Simulation summary

Compound & Space group & Case & Method & Remark & Result & expt. \\
\hline
trigonal Ge$_2$Y$_2$O$_5$ & No. 164 & - & r²SCAN+rVV10 & - & volume per atom 15 Å^3/atom & - \\
monoclinic ordered Ta$_{0.6}$Nb$_{0.4}$C & No. 12 & -1.2% biaxial strain in the (001) plane & PBE & - & volume per atom 11 Å^3/atom & - \\
monoclinic Y$_6$AlGaN$_8$ & No. 12 & - & LDA & - & hole effective mass m$_h$* harmonically averaged over directions 0.465 mₑ & - \\
IrPdNiSi6 & Imm2 & - & optB88-vdW & - & formation energy -0.2 eV atom⁻¹ & - \\
rock-salt mercuric sulfide & - & at 4 GPa & r2SCAN & - & electronic density of states near the Fermi level (within about 0.2 eV) 0.421 states/eV per atom; mean magnitude of the group velocity on the Fermi surface 5.466 10⁵ m/s & - \\
rhombohedral KBiO$_2$ & No. 166 & - & revPBE+D3(BJ) & - & volume per atom 18 Å^3/atom & KBiO2 (C2/c): volume 18.92 Å³/atom (diffraction) \\
orthorhombic Co$_2$Ni$_3$Si$_{10}$ & No. 71 & +1.5% uniaxial strain along [100] & PBEsol & doubtful: the average over energy may be far from the value at the Fermi level itself, and can even change the other way & electronic density of states near the Fermi level (within about 0.4 eV) 0.175 states/eV per atom & - \\
tetragonal ordered Ga$_{0.25}$Sc$_{0.75}$N & No. 139 & - & LDA (VWN) & doubtful: it includes the strain energy of another functional's geometry & energy difference ΔE with respect to the P4/mmm ordered configuration 17.49 meV/atom & - \\
WMo3SeTe7 & Pm & +0.8% biaxial strain in the (001) plane & r²SCAN+D3(BJ) & - & volume per atom 25 Å^3/atom & - \\
trigonal VMoAs$_2$ & No. 156 & - & LAK & doubtful: it includes the strain energy of another functional's geometry & formation energy -0.3 eV atom⁻¹ & - \\
trigonal ordered Cs$_{0.5}$Rb$_{0.5}$I & No. 164 & on the lattice of CsRbBr2 & PBE & - & frequency of the lowest Γ-point optical mode (negative values denote imaginary frequencies) 59.42 1/cm & - \\
trigonal Sn$_3$S$_5$Se & No. 156 & - & PBE+D3(BJ) & - & electron band mass 0.37 mₑ & - \\
wurtzite zinc(II) oxide & - & -1.5% uniaxial strain along [11-20] & PET-OMat-S+D3(BJ) (machine-learned potential) & - & energy difference ΔE with respect to the unstrained lattice 1.043 meV/atom; uniaxial stress (tension positive) -1.831 GPa & - \\
orthorhombic NbMoCo$_2$Si$_2$ & No. 31 & - & PBE & - & electronic density of states near the Fermi level (within about 0.4 eV) 0.659 states/eV per atom & - \\
cubic ordered Ge$_{0.125}$Si$_{0.875}$ & No. 215 & - & SevenNet-0 (machine-learned potential) & - & volume per atom 21 Å^3/atom & - \\
trigonal Mg$_2$CdZn$_3$O$_6$ & No. 156 & +2% biaxial strain in the (11-20) plane & PBE+D3 & - & electron band mass 0.21 mₑ & - \\
hexagonal zinc silicon nitride & No. 187 & - & r2SCAN & - & electronic density of states near the Fermi level (within about 0.2 eV) 0.255 states/eV per atom; mean magnitude of the group velocity on the Fermi surface 5.135 10⁵ m/s & - \\
rhombohedral ordered Hg$_{0.5}$Zn$_{0.5}$Se & No. 166 & on the lattice of PbZnSe2 & PBEsol & without LO-TO splitting & highest-frequency Γ mode without LO–TO splitting 118 1/cm & - \\
MnFe2Pt2Pd7 & Pmm2 & - & PET-OMat-S (machine-learned potential) & - & frequency of the lowest Γ-point optical mode (negative values denote imaginary frequencies) 68.75 1/cm & - \\
CsCl-type ZrRh & - & at 4 GPa & PBEsol & - & volume per atom 17 Å^3/atom & ZrRh (Pm-3m) at ambient pressure: volume 17.89 Å³/atom (diffraction) \\
hexagonal HfMoS$_4$ & No. 187 & -1% biaxial strain in the (0001) plane & PBE+D3(BJ) & - & volume per atom 19 Å^3/atom & - \\
cubic MgNiCr$_4$O$_8$ & No. 216 & +3.6% biaxial strain in the (111) plane & HSE06 & - & maximum local spin moment 2.941 μB & - \\
trigonal Sn$_2$GeSeTe$_2$ & No. 164 & - & BLYP & - & c$_{33}$ 63.00 GPa; c$_{44}$ 35.23 GPa; polycrystalline Poisson's ratio ν (Hill average) 0.210; longitudinal acoustic velocity (polycrystalline average) 3.618 km/s; polycrystalline shear wave velocity 2.193 km/s; Debye temperature from elastic wave velocities 227.3 K & - \\
tetragonal Pb$_2$HfTiO$_6$ & No. 123 & at 6 GPa & SevenNet-0 (machine-learned potential) & - & volume per atom 13 Å^3/atom & - \\